At the r2SCAN meta-GGA level, Ca₂Co₃O₈ [C2/m] shows a volume per atom of 11.0 A^3/atom. At the r²SCAN+rVV10 level, TaNi₂Se₂ [Pnma] shows a calculated density of 8.86 g cm⁻³, an energy relative to competing phases of 18 meV per atom, a cohesive energy of 5.28 eV per atom and a Fermi-level density of states of 0.55 per eV per atom. At the r2SCAN meta-GGA level, Gd₁₂Ta₃NbO₂₈ [C2/m] shows a calculated band gap of 3.31 eV. According to r2SCAN meta-GGA, Mo₆Ni₇ [R3̄m] has a K0 of 260 GPa. At the HSE06 hybrid DFT level, Ca₂Mg₂As₂O [I4/mmm] shows a calculated band gap of 1.72 eV. According to r2SCAN meta-GGA, Gd₂Re₃Os [P6₃/mmc] has a volume per atom of 18.6 A^3/atom. According to DFT (PBEsol), a dilute Ag solute in AlB2-type TiB2 [P6/mmm] has an Ag solution enthalpy of 3.49 eV, an enthalpy of dissolution per Ag atom at saturation of 3.49 eV and an Ag solute misfit volume ΔV of 5.0 Å³. According to HSE06 hybrid DFT, ZrOTe [P4/nmm] has a net magnetization of 0.00 μB per atom. At the HSE06 hybrid DFT level, ZnAlSbS [R3m] shows a calculated band gap of 0.66 eV. According to r²SCAN+rVV10, the (121) surface of AgInSiSe4 [I-4] has a specific surface energy of 0.49 J m⁻². According to r2SCAN meta-GGA, the (041) surface of MAB phase Mn2AlB2 [Cmmm] has a workfunction of 4.63 eV. According to r2SCAN meta-GGA, FeRh₆B₃ [Cm] has a K0 of 245 GPa. At the DFT (PBEsol) level, a (101̄2)-oriented Zr₅Ge₃ surface [P6₃/mcm] shows a workfunction of 3.88 eV. According to r2SCAN meta-GGA, Co₄Pt₅ [I4/mmm] has a volume per atom of 13.6 A^3/atom. According to r2SCAN meta-GGA, VTe7S8O32 [P1] has a formation energy of -1.14 eV per atom. According to r²SCANh, Mg7Hg8GeSi16As32 [I-4] has a calculated band gap of 0.58 eV. At the G0W0@r²SCAN level, Y₃SbO₇ [Cmcm] (start: r²SCAN) shows a minimum direct gap from r²SCAN-based G₀W₀ of 5.77 eV and an Eg,dir − Eg (G0W0 on r2SCAN) of 0.26 eV. According to r2SCAN meta-GGA, Ca₂Zn₆Si₃ [P6̄2m] has a calculated density of 4.68 g cm⁻³, an energy relative to competing phases of 6 meV per atom, a cohesive energy of 2.78 eV per atom and a Fermi-level density of states of 0.19 per eV per atom. At the r²SCAN, against HSE06's band edges level, a magnesium dopant on a lutetium site in Lu₃ScS₆ [R3] shows a donor CTL below the CB minimum of 2.69 eV, an acceptor level above the VBM of 0.51 eV and a depth of the deepest CTL from the closest band edge of 0.51 eV. At the r²SCAN+U level, calcium stannate [Pnma] shows a K0 of 166 GPa. As measured, it has a bulk modulus of 167.2 GPa (powder, ultrasonic interferometry). At the the study of adsorption in HSE06+D4 (starting from r²SCAN+rVV10's structures) level, a (110)-oriented AgHg₂BSe₄ surface [I4̄] (slab: large) shows a HSE06-D4 adsorption energy of H₂O of -0.60 eV. According to revTPSS, L12 Cu₃Ag has a formation energy of 0.09 eV per atom. According to r2SCAN meta-GGA, Ba₄SrHf₅O₁₅ [R3̄m] has a calculated density of 8.13 g cm⁻³, an energy relative to competing phases of 9 meV per atom and a cohesive energy of 7.02 eV per atom. According to HSE06 hybrid DFT, Ca2Bi2O5 [P-1] has a calculated direct gap Eg^dir of 3.85 eV and a calculated energy gap including spin-orbit interaction of 3.68 eV. According to r2SCAN meta-GGA, Au₆Zn₈Sn [R3̄] has a formation energy of -0.17 eV per atom. At the r2SCAN meta-GGA level, Nb₂Mn₃Al [P6₃/mmc] (treated as non-magnetic) shows a K0 of 224 GPa. According to RPBE, a (0001)-oriented MgTi₃Co₄ surface [R3̄m] (remark: on the Co side of (0001), N next to Co and Ti, H to Ti) has a RPBE activation energy for NH₃* dissociation of 0.44 eV and a RPBE energy of the NH₃ dissociation transition state relative to the gas-phase molecule and clean surface of -0.139 eV. At the r²SCAN+rVV10 level, Mn2ZrSe6 [P-3m1] shows a calculated band gap of 0.00 eV. According to a search for surface states (r²SCAN+rVV10), Cu2ZnSiS4 [Pc] has a calculated extent of unoccupied surface states into the band gap of 0.00 eV, a calculated extent of occupied surface states into the band gap of 0.12 eV and a calculated energy range of the band gap covered by surface states of 0.12 eV. According to HSE06 hybrid DFT, Ge₂Te₃ [R3̄] has a calculated band gap of 1.76 eV. At the r2SCAN meta-GGA level, MnFe₈ [I4/mmm] shows an average formation energy E_f for a vacancy set of 1.59 eV. At the HSE06 hybrid DFT level, CrGeSbO6 [P42nm] shows a formation energy of -1.79 eV per atom.